Simulation summary

[PBE+D3(BJ)] Sn2PtS4Se2 (P3m1): a-axis length = 3.697 angstrom, c lattice constant = 16.53 angstrom
[PBEsol] Ta3Nb2VC3 (P3m1), Ti replacing Nb (Ti_{Nb}) (site 1 of 2), 1 in every 8 substituted: a-axis length = 3.067 angstrom, c lattice constant = 14.54 angstrom, average distance from the dopant site to its 3 nearest neighbors = 2.134 angstrom, relative variation of the volume per atom = -0.391 %
[PBE] Ga5AlN3P3 (P3m1): a-axis length = 3.540 angstrom, c lattice constant = 17.51 angstrom
[PBE] Al2PSb (Ima2): a-axis length = 8.297 angstrom, length of lattice vector b = 8.315 angstrom, c lattice constant = 11.71 angstrom
[r2SCAN] RuAl2 (Fddd): a-axis length = 4.704 angstrom, length of lattice vector b = 7.977 angstrom, c lattice constant = 8.781 angstrom; vs measured: a = 4.716, b = 8.011, c = 8.788 Å (powder, X-ray Rietveld refinement, on the paper's own axes)
[PBE] HfZr3N4 (Pmmm), C replacing N (C_{N}) (site 3 of 3), 1 in every 16 substituted: a-axis length = 3.242 angstrom, length of lattice vector b = 4.586 angstrom, c lattice constant = 6.501 angstrom, average distance from the dopant site to its 6 nearest neighbors = 2.277 angstrom, relative variation of the volume per atom = 0.482 %
[PBE+D3(BJ)] Sn4SSe7 (Pm): a-axis length = 8.914 angstrom, length of lattice vector b = 3.823 angstrom, c lattice constant = 8.926 angstrom, theoretical density = 5.812 g/cm3, ⟨dNN⟩ = 2.691 angstrom, lattice angle β of the conventional cell = 95.58 deg
[PBEsol] B20 CoGe (P213), In substituting for Ge, 1 in 16: a-axis length = 4.602 angstrom, average distance from the dopant site to its 13 nearest neighbors = 2.704 angstrom, relative variation of the volume per atom = 1.711 %
[PBE] Hf3ZrO8 (P-42m): a-axis length = 5.087 angstrom, c lattice constant = 5.241 angstrom
[PBE] 3C-GeC: a-axis length = 4.605 angstrom
[r2SCAN] Ta2O5 (Pmmn): a-axis length = 3.844 angstrom, length of lattice vector b = 13.04 angstrom, c lattice constant = 3.874 angstrom, theoretical density = 7.557 g/cm3, ⟨dNN⟩ = 1.916 angstrom, minimum nearest-neighbour distance = 1.882 angstrom; vs measured: Ta2O5 (phase not stated): density = 8.2 g/cm³ (given as specific gravity)
[PBEsol] PdNi2 (P-3m1), Co replacing Pd (Co_{Pd}), x_Co = 11.1%: a-axis length = 2.580 angstrom, c lattice constant = 6.157 angstrom, average distance from the dopant site to its 12 nearest neighbors = 2.555 angstrom, relative variation of the volume per atom = -1.323 %
[PBE+D3(BJ)] montroydite (HgO) (Pnma), N substituting for O, 1 in 16: a-axis length = 6.723 angstrom, length of lattice vector b = 5.548 angstrom, c lattice constant = 3.637 angstrom, average distance from the dopant site to its 2 nearest neighbors = 2.070 angstrom, relative variation of the volume per atom = 0.143 %
[PBE] GeSi3O8 (C2/m): a-axis length = 8.580 angstrom, length of lattice vector b = 5.494 angstrom, c lattice constant = 4.302 angstrom, lattice angle β of the conventional cell = 90.49 deg
[PBEsol] alpha-Al2O3 (R-3c): a-axis length = 4.775 angstrom, c lattice constant = 13.01 angstrom, theoretical density = 3.954 g/cm3, ⟨dNN⟩ = 1.862 angstrom, mean bond length at the Al site for 6-fold coordination = 1.918 angstrom; vs measured: a = 4.758 Å (sapphire), density = 4 g/cm³ (hexagonal)
[PBE+D3(BJ)] Se (P3_121): a-axis length = 4.060 angstrom, c lattice constant = 5.135 angstrom; vs measured: a = 4.366, c = 4.954 Å (powder, X-ray diffraction reference card)
[PBE+D3(BJ)] SnPtSSe3 (P3m1), As replacing S (As_{S}), 1 in every 4 substituted: a-axis length = 3.798 angstrom, c lattice constant = 10.35 angstrom, average distance from the dopant site to its 3 nearest neighbors = 2.697 angstrom, relative variation of the volume per atom = -1.474 %
[PBE+D3(BJ)] MgPb3I8 (P2/m): a-axis length = 6.932 angstrom, length of lattice vector b = 4.407 angstrom, c lattice constant = 15.64 angstrom, theoretical density = 5.772 g/cm3, ⟨dNN⟩ = 3.102 angstrom, lattice angle β of the conventional cell = 90.97 deg
[PBEsol] rhombohedral B4C: a-axis length = 5.619 angstrom, c lattice constant = 12.07 angstrom; vs measured: a = 5.63, c = 12.14 Å
[PBEsol] Li8SnO6 (R-3): a-axis length = 5.450 angstrom, c lattice constant = 15.27 angstrom; vs measured: a = 5.46, c = 15.28 Å (X-ray diffraction)
[PBE] body-centered cubic V: a-axis length = 2.996 angstrom; vs measured: a = 3.03 Å (bcc)
[PBEsol] ZrGeO4 (Cmmm): a-axis length = 6.537 angstrom, length of lattice vector b = 6.678 angstrom, c lattice constant = 3.060 angstrom, theoretical density = 5.664 g/cm3, ⟨dNN⟩ = 1.942 angstrom, minimum nearest-neighbour distance = 1.891 angstrom
[PBE] tetragonal GdOBr, Se replacing Br (Se_{Br}), 1 in every 8 substituted: a-axis length = 3.912 angstrom, c lattice constant = 8.962 angstrom, average distance from the dopant site to its 18 nearest neighbors = 3.779 angstrom, relative variation of the volume per atom = -1.282 %
[PBEsol] zinc blende ZnTe, Sb replacing Te (Sb_{Te}), 1 in every 16 substituted: a-axis length = 6.050 angstrom, average distance from the dopant site to its 4 nearest neighbors = 2.558 angstrom, relative variation of the volume per atom = -0.329 %